{"formula": "W2MoO6", "sg": "P-31m", "xc": "r2SCAN meta-GGA", "volume [Å³/atom]": 10.8}
{"formula": "Al₅InP₂As₄", "sg": "P3m1", "case": "-1% biaxial strain in the (0001) plane", "xc": "DFT (PBEsol)", "hole mass (harmonic mean over directions) [m_e]": 0.264, "median energy of the optical transitions [eV]": 4.286, "energy relative to the unstrained cell [meV/atom]": 2.322, "mean in-plane stress, positive in tension [GPa]": -1.624}
{"formula": "In₂Ba₂O₅", "sg": "C2/m", "xc": "vdW-DF2", "remark": "doubtful: it includes the strain energy of another functional's geometry", "formation energy [eV/atom]": -2.25}
{"formula": "Cd2As3I", "sg": "C2/c", "case": "+2% biaxial strain in the (010) plane", "xc": "HSE06@PBE", "calculated band gap [eV]": 1.29}
{"formula": "HgZn4SSe4", "sg": "R3m", "xc": "PET-MAD-S 1.6 (machine-learned potential)", "lowest optical phonon at the zone centre (negative if imaginary) [cm⁻¹]": 23.31}
{"formula": "wolframite-type WMgO₄", "case": "-0.75% uniaxial strain along [100]", "xc": "DFT (PBEsol)", "volume [Å³/atom]": 10.9, "measured": "unstrained WMgO4 (P2/c): volume 11.00 Å³/atom (diffraction)"}
{"formula": "Zn₃Ir₄Si", "sg": "I4/mmm", "xc": "DFT (PBEsol)", "elastic constant C33 [GPa]": 357.1, "elastic constant C44 [GPa]": 117.1, "Poisson's ratio (Hill average)": 0.313, "longitudinal speed of sound in a polycrystal [km/s]": 5.039, "transverse speed of sound in a polycrystal [km/s]": 2.630, "elastic Debye temperature [K]": 371.1}
{"formula": "MgCa₂AsN", "sg": "P4/mmm", "xc": "SevenNet-l3i5 (machine-learned potential)", "volume [Å³/atom]": 19.4}
{"formula": "In₂NaAgTe₄", "sg": "I4̄2m", "case": "on the lattice of AgCuIn2Te4", "xc": "HSE06 hybrid DFT", "calculated band gap [eV]": 1.24}
{"formula": "Ca₃TeO₆", "sg": "R3̄", "xc": "LAK", "formation energy [eV/atom]": -2.67}
{"formula": "Nb6AlPb", "sg": "Pm-3", "xc": "mBEEF", "density of states within about 0.2 eV of the Fermi level [states/eV per atom]": 1.307}
{"formula": "CoPtPdSi3", "sg": "P4mm", "case": "at 20 GPa", "xc": "DFT-LDA", "density of states within about 0.2 eV of the Fermi level [states/eV per atom]": 0.469}
{"formula": "CeLi2In", "sg": "Fm-3m", "xc": "DFT (PBEsol)", "density of states within about 0.4 eV of the Fermi level [states/eV per atom]": 2.189, "spin polarisation near the Fermi level [%]": 69.00, "largest spin moment on one atom [μB]": 0.845}
{"formula": "ferroelectric orthorhombic HfO₂", "xc": "DFT (PBEsol)", "calculated band gap [eV]": 4.34, "measured": "HfO2 (amorphous): band gap 5.7 eV (electron energy loss spectroscopy)"}
{"formula": "PtCo₅Mn₂", "sg": "P4mm", "case": "+2% biaxial strain in the (110) plane", "xc": "DFT (PBEsol)", "volume [Å³/atom]": 11.9}
{"formula": "NiCa₄S₆", "sg": "R3̄c", "xc": "DFT (PBEsol)", "elastic constant C33 [GPa]": 96.85, "elastic constant C44 [GPa]": 21.66, "Poisson's ratio (Hill average)": 0.296, "longitudinal speed of sound in a polycrystal [km/s]": 5.240, "transverse speed of sound in a polycrystal [km/s]": 2.819, "elastic Debye temperature [K]": 344.1}
{"formula": "Cu₁₁Al", "sg": "C2/m", "xc": "DFT (PBEsol)", "density of states within about 0.4 eV of the Fermi level [states/eV per atom]": 0.300, "shear modulus (Hill average) [GPa]": 58.44, "Young's modulus (Hill average) [GPa]": 156.6, "Poisson's ratio (Hill average)": 0.340, "longitudinal speed of sound in a polycrystal [km/s]": 5.258, "transverse speed of sound in a polycrystal [km/s]": 2.591}
{"formula": "Pt₆ReCr", "sg": "P4/mmm", "xc": "PET-OMat-S (machine-learned potential)", "elastic constant C44 [GPa]": 108.7, "Poisson's ratio (Hill average)": 0.314, "longitudinal speed of sound in a polycrystal [km/s]": 4.112, "transverse speed of sound in a polycrystal [km/s]": 2.140, "elastic Debye temperature [K]": 287.2}
{"formula": "C₁₀H₈Br₂Fe", "sg": "P2₁", "case": "at 1 GPa", "xc": "r2SCAN+rVV10", "calculated band gap [eV]": 3.05}
{"formula": "TiS2", "case": "sheet, +1% biaxial strain in its plane", "xc": "DFT (PBEsol)", "remark": "without LO-TO splitting", "highest zone-center phonon [cm-1]": 378}
{"formula": "SnPbAs2", "sg": "R3m", "xc": "TPSS", "density of states within about 0.2 eV of the Fermi level [states/eV per atom]": 0.460, "mean Fermi velocity [10⁵ m/s]": 7.620}
{"formula": "Pt₄Ni₃Co", "sg": "I4/mmm", "xc": "SevenNet-l3i5 (machine-learned potential)", "formation energy [eV/atom]": -0.11}
{"formula": "MgZn5STe3Se2", "sg": "Pm", "xc": "DFT-LDA", "hole mass (harmonic mean over directions) [m_e]": 0.226}
{"formula": "DyAgCu4", "sg": "F-43m", "case": "+2% biaxial strain in the (111) plane, other dimensions held", "xc": "DFT (PBEsol)", "remark": "doubtful", "density of states within about 0.2 eV of the Fermi level [states/eV per atom]": 1.497, "spin polarisation near the Fermi level [%]": -60.84}